DFT results

- MgPt4Ag (F-43m): HSE06 volume per atom 17.1 Å^3/atom
- Ir7Sn (Fm-3m): PET-OMat-S (machine-learned potential) (remark: without LO-TO splitting) maximum zone-center phonon frequency (no LO-TO splitting) 213 cm⁻¹
- Ga2TeS (P4/mmm): WC ΔHf -0.34 eV atom⁻¹
- BaPdPb3 (I4mm): PBEsol volume per atom 29.1 Å^3/atom
- AlInN2 (P3m1): PET-OMat-S+D3(BJ) (machine-learned potential) elastic constant C44 67.80 GPa, Poisson's ratio (Voigt–Reuss–Hill average) 0.281, HV (empirical estimate) 12.11 GPa, polycrystalline longitudinal sound velocity 6.954 km s⁻¹, polycrystalline transverse sound velocity 3.841 km s⁻¹, elastic Debye temperature θD 542.4 K
- CdGaSbS (R3m), +3% biaxial strain in the (11-20) plane: r2SCAN total energy per atom referenced to zero strain 15.99 meV per atom, mean in-plane stress σ∥ (positive = tensile) 3.168 GPa
- Ir12Co2Ni (I4/m), -0.8% biaxial strain in the (001) plane: r2SCAN N(E) within ~0.4 eV of EF 0.924 states/eV per atom, spin polarization near the Fermi level -10.90 %, maximum spin magnetic moment on a single atom 1.977 Bohr magnetons
- TiMo2Al2 (P4/mbm): PET-OMat-S (machine-learned potential) elastic constant C44 100.4 GPa, Poisson's ratio (Voigt–Reuss–Hill average) 0.270, polycrystalline longitudinal sound velocity 6.680 km s⁻¹, polycrystalline transverse sound velocity 3.748 km s⁻¹, elastic Debye temperature θD 496.3 K
- MgCoZn4O6 (P3): SevenNet-l3i5 (machine-learned potential) incompressibility 118 GPa
- NiAg2Mn2O6 (R3), at 4 GPa: evGW@r2SCAN calculated energy gap 3.51 eV
- Mg3Zn3S5Se (P1), +2.4% uniaxial strain along [100]: r2SCAN mh* (harmonic average over directions) 0.591 mₑ, total energy per atom referenced to zero strain 2.668 meV per atom, applied uniaxial stress (σ > 0 for tension) 1.713 GPa
- CoFe6 (R-3m): r2SCAN-L calculated energy gap 0.00 eV
- YCoZn4 (F-43m): WC ΔHf -0.21 eV atom⁻¹
- InAlTe2 (R-3m): SevenNet-0 (machine-learned potential) elastic constant C44 20.67 GPa, Poisson's ratio (Voigt–Reuss–Hill average) 0.273, polycrystalline longitudinal sound velocity 3.140 km s⁻¹, polycrystalline transverse sound velocity 1.754 km s⁻¹, elastic Debye temperature θD 188.2 K
- La2FeIr4Pb3 (P-4m2): PBEsol ρ 13.32 g/cm3, nearest-neighbor distance averaged over all atoms 2.780 Å, lattice parameter along the a axis 4.333 Å, c lattice constant 11.44 Å, average distance from the Pb site to its first coordination shell 2.658 Å
- C8H6S2 (P21/c), +0.75% uniaxial strain along [001]: SCAN mh* (harmonic average over directions) 4.848 mₑ
- Sc4PdPt2Ga (R-3m), -1.5% uniaxial strain along [0001]: SevenNet-0 (machine-learned potential) volume per atom 18.3 Å^3/atom
- GaAl6P4As3 (R3m): PET-MAD-S 1.6 (machine-learned potential) (remark: without LO-TO splitting) maximum zone-center phonon frequency (no LO-TO splitting) 465 cm⁻¹
- Pb2CdS2Se (C2/m): LDA (remark: doubtful: it includes the strain energy of another functional's geometry) ΔHf -0.53 eV atom⁻¹
- H4NiO2F2 (C2/m): r2SCAN+rVV10 ρ 3.166 g/cm3, nearest-neighbor distance averaged over all atoms 1.249 Å, lattice parameter along the a axis 6.176 Å, b-axis lattice constant 7.543 Å, c lattice constant 3.036 Å, conventional unit-cell parameter β 100.1 degrees
- Ni3Co2 (Cmmm): PET-OMat-S (machine-learned potential) (remark: without LO-TO splitting) maximum zone-center phonon frequency (no LO-TO splitting) 313 cm⁻¹
- Ag2InF5 (Cmcm), +0.5% biaxial strain in the (010) plane: evGW0@r2SCAN calculated direct band gap 4.437 eV
- Ti4Se5S3 (Pm), on the lattice of Hf4Se5S3: HSE06+D3(BJ) calculated energy gap 0.61 eV
- CeCoGeH (P4/nmm), -0.8% biaxial strain in the (110) plane: r2SCAN out-of-plane strain normal to (110) 0.448 %
- Cs3SO4Cl (P-43m): r2SCAN electron band mass 0.49 mₑ
- La2S2HF (Pmmn): HSE06 volume per atom 18.8 Å^3/atom
- NbIr2 (Cmcm), on the lattice of CrIr2: r2SCAN N(E) within ~0.2 eV of EF 0.682 states/eV per atom
- C28H14F2N4 (P-1): r2SCAN+D3(BJ) (remark: doubtful: the gap is so narrow that the bands may be inverted) electron band mass 0.84 mₑ
- CrGaB2O6 (R-3), spins 120° spiral: PBEsol maximum spin magnetic moment on a single atom 2.800 Bohr magnetons, magnetic energy difference ΔE vs. the FM-start calculation 0.977 meV per Cr atom
- MgHgMn2Te4 (R3m): PBEsol (remark: not the ground state) incompressibility 40 GPa
- VRh (P4/mmm), +2% uniaxial strain along [100]: r2SCAN+SOC volume per atom 13.5 Å^3/atom [experiment: unstrained VRh (P4/mmm): volume 13.58 Å³/atom (diffraction)]
- antiferroelectric PbZrO3, +1% biaxial strain in the (001) plane: HSE06 maximum first-shell Zr–neighbour separation r_max 2.266 Å, out-of-plane strain normal to (001) -0.645 %